DFT results

Calculations on Ca2CdO3 (space group P-3m1) with DD-RSH-CAM yield a calculated electronic band gap of 5.21 eV.
Calculations on AuF₆Nb (space group Fm3̄m, No. 225) with LAK yield an E_f of -2.72 eV atom⁻¹.
With HSE12s+SOC, we obtain for Nb4WCN4 (space group P-6m2) a cell volume per atom of 10.6 Å^3/atom.
With DD-r2SCANH+SOC, we obtain for In₂N₆Sc₃Y (space group Amm2, No. 38) a calculated electronic band gap of 1.68 eV.
Calculations on CoInSb (space group F4̄3m, No. 216) with MS2 yield an average DOS within approximately ±0.2 eV of the Fermi level of 0.613 states/eV per atom and a mean Fermi speed of 5.245 10⁵ m/s.
With GGA-PBEsol, we obtain for KLaBaF6 (space group P3) (remark: doubtful) an average electron effective mass of 2.35 mₑ.
Calculations on CoIn₄ (space group I4/mmm, No. 139) with PBEsol+DMFT yield a largest persistent d-electron local moment in the paramagnet of 0.363 μ_B, a largest instantaneous d-electron local moment of 1.402 μ_B and a mass enhancement m*/m of 1.367.
With PET-MAD-S 1.6 (machine-learned potential), we obtain for YGaH6 (space group R-3m) a lowest zone-center optical phonon frequency (negative if imaginary) of -69.24 cm⁻¹.
Calculations on NaSbZn (space group P6₃/mmc, No. 194) with HSE yield a calculated electronic band gap of 1.55 eV.
Calculations on Al₃Ni₂Sr (space group P6/mmm, No. 191) with MS-B86bl yield an E_f of -0.36 eV atom⁻¹.
With r2SCAN+D3(BJ)+SOC, we obtain for GaHg₂NaS₄ (space group I4̄2m, No. 121) a cell volume per atom of 23.9 Å^3/atom.
With HSE, we obtain for InO (space group I4/mmm) (remark: doubtful: it includes the strain energy of another functional's geometry) an E_f of -1.41 eV atom⁻¹.
Calculations on BaGePtSr (space group R3m, No. 160) with r²SCAN yield a calculated electronic band gap of 0.00 eV.
With r²SCAN, we obtain for AuTa (space group Cmcm, No. 63) (using the TaPt cell parameters) a lowest zone-center optical phonon frequency (negative if imaginary) of 64.71 cm⁻¹.
Calculations on Bi₂O₂S (space group P3̄m1, No. 164) (biaxial ε∥ = -2%, (0001) plane) with GGA-PBEsol yield an elastic strain energy of 7.210 meV per atom and a mean in-plane stress (negative in compression) of -3.173 GPa.
Calculations on NiPdAg2O4 (space group P2/m) with PET-MAD-S 1.6 (machine-learned potential) yield a lowest zone-center optical phonon frequency (negative if imaginary) of -61.73 cm⁻¹.
With vdW-DF-cx, we obtain for NiPtSe₄ (space group P2/m, No. 10) a calculated electronic band gap of 0.00 eV.
With HSE, we obtain for H₆LuRh (space group R3̄m, No. 166) a calculated direct gap Eg,dir of 2.909 eV.
Calculations on Br₆RbSnY (space group P312, No. 149) (using the RbScSnBr₆ cell parameters) with HSE03 yield a calculated electronic band gap of 4.13 eV.
When unstrained Si2Ti (Fddd) is measured, the plasma energy is 4.2 eV (Drude fit to optical constants). With r²SCAN, we obtain for C54-Si₂Ti (ε_biax = +1.6% in the (100) plane, all other strains zero) an average DOS within approximately ±0.2 eV of the Fermi level of 0.359 states/eV per atom, an orientationally averaged unscreened plasma frequency of 5.227 eV, a bulk resistivity × MFP, directional mean of 12.23 10⁻¹⁶ Ω m², an elastic strain energy of 8.746 meV per atom and a mean in-plane stress (negative in compression) of 5.931 GPa.
With PET-OMat-S (machine-learned potential), we obtain for CuNb₂Ru (space group P4/mmm, No. 123) a lowest zone-center optical phonon frequency (negative if imaginary) of 136.5 cm⁻¹.
With PET-OMAD-S (machine-learned potential), we obtain for YHfGe (space group P4/nmm) an E_f of -0.75 eV atom⁻¹.
As measured, unstrained SeZn (sphalerite, F-43m) has a band gap of 2.58 eV (at Γ). Calculations on SeZn (space group P3m1, No. 156) (using the ZnS cell parameters) with RS-DDH yield a calculated electronic band gap of 3.10 eV.
With r²SCAN, we obtain for ordered In₀.₅Al₀.₅ (space group C2/m, No. 12) an average DOS within approximately ±0.2 eV of the Fermi level of 0.403 states/eV per atom, a mean Fermi speed of 14.47 10⁵ m/s, an orientationally averaged unscreened plasma frequency of 11.78 eV and a bulk resistivity × MFP, directional mean of 6.048 10⁻¹⁶ Ω m².